Computed values

Q: What does BEEF-vdW give for Co2Ir2NiAg [Amm2] (remark: doubtful: it includes the strain energy of another functional's geometry)?
A: The formation energy is 0.3 eV per atom.

Q: What does rVV10 give for zinc tin nitride (ZnSnN2) [R3m] (initialized in the R3m phase) (remark: doubtful: it includes the strain energy of another functional's geometry)?
A: The formation energy is 0.1 eV per atom.

Q: What does vdW-DF2 give for Pb3Sn2Se5 [I4/mmm] (ε_biax = +1% in the (001) plane)?
A: The computed band gap is 0.4 eV.

Q: What does HSE give for SrCoIn [Pnma]?
A: The volume is 23 Å³ per atom.

Task: estimate the DFT-LDA result for Y2MnNi4Sb3 [P-4m2].
Answer: density of states within about 0.2 eV of the Fermi level 0.653 states/eV per atom, spin polarisation near the Fermi level -2.84 % and largest spin moment on one atom 3.202 μB

Q: What does HSE give for cubic barium titanate?
A: The formation energy is -3.3 eV per atom.
In the lab, BaTiO3 (P4mm) shows a formation enthalpy of -1653 kJ/mol (298 K).

Q: What does SCAN give for NbPd [P2/m]?
A: The density of states within about 0.2 eV of the Fermi level is 0.649 states/eV per atom.

Task: estimate the r2SCAN+D3(BJ)-ATM result for BaSr2AlO4F [I4/mcm] (ε_biax = -1.6% in the (110) plane).
Answer: volume 14 Å³ per atom

Task: estimate the MS-PBEl result for K2TiN2 [P-3m1] (-1.2% biaxial strain in the (0001) plane).
Answer: computed band gap 0.0 eV

Q: What does GGA-PBEsol give for Co3AgAl4 [P4/mmm]?
A: The computed band gap is 0.0 eV.

Task: estimate the HSE result for La3Al2In4 [C2/m].
Answer: density of states within about 0.2 eV of the Fermi level 0.342 states/eV per atom

Task: estimate the DFT-LDA result for zinc diarsenide (ZnAs2) [P-3m1].
Answer: volume 18 Å³ per atom
Measurements on ZnAs2 (P21/c) find a volume of 23.29 Å³/atom (diffraction).